Calculated properties

Crystal  Symmetry  System  Theory  Remark  Result  observed
Ag2GaAlO4 (silver gallium aluminum oxide)  P-6m2  (10-10) plane strained biaxially by +0.8%  PET-OMat-S (machine-learned potential)  -  elastic strain energy 1.590 meV atom⁻¹; average in-plane stress (tensile positive) 2.649 GPa  -
AlIn3O6 (aluminum indium oxide)  R3  (0001) plane strained biaxially by +0.8%  PET-OMat-S (machine-learned potential)  -  elastic strain energy 1.614 meV atom⁻¹; average in-plane stress (tensile positive) 2.702 GPa  -
wurtzite ZnTe  -  -  PBE  without LO-TO splitting  highest-frequency Γ mode without LO–TO splitting 171 cm⁻¹  ZnTe (zinc blende, F-43m): highest zone-centre phonon 177 cm⁻¹ (single crystal, 300 K, off-resonance Raman)
KLiTe (potassium lithium telluride)  P4/nmm  -  rev-vdW-DF2  -  atomic volume 29.4 Å³ per atom  volume 30.12 Å³/atom (diffraction)
HfSe2 (hafnium selenide)  -  sheet, uniaxially strained in-plane by +1.6%, normal to a shortest lattice vector  HSE06@PBE  -  theoretical bandgap energy 1.24 eV  -
GeSi4C4Sn  P3m1  -  PBE  -  lattice parameter along the a axis 3.305 angstrom; length of lattice vector c 14.20 angstrom; density 4.348 g/cm3; average nearest-neighbor distance ⟨d_NN⟩ 1.965 angstrom  -
W2TiReS8  P3m1  +2% uniaxial strain along [11-20]  PBE+D3(BJ)  -  lattice parameter along the a axis 3.196 angstrom; length of lattice vector c 23.65 angstrom; density 6.724 g/cm3; average nearest-neighbor distance ⟨d_NN⟩ 2.398 angstrom; minimum first-shell distance around Ti 2.392 angstrom; first-shell Ti bond distance (max.) 2.417 angstrom  -
Ba3ZrTi2O9 (barium zirconium titanium oxide)  P4/mmm  -  PBEsol  -  lattice parameter along the a axis 4.057 angstrom; length of lattice vector c 12.07 angstrom; density 6.207 g/cm3; average nearest-neighbor distance ⟨d_NN⟩ 2.156 angstrom; minimum first-shell distance around Ti 1.936 angstrom; first-shell Ti bond distance (max.) 2.029 angstrom  -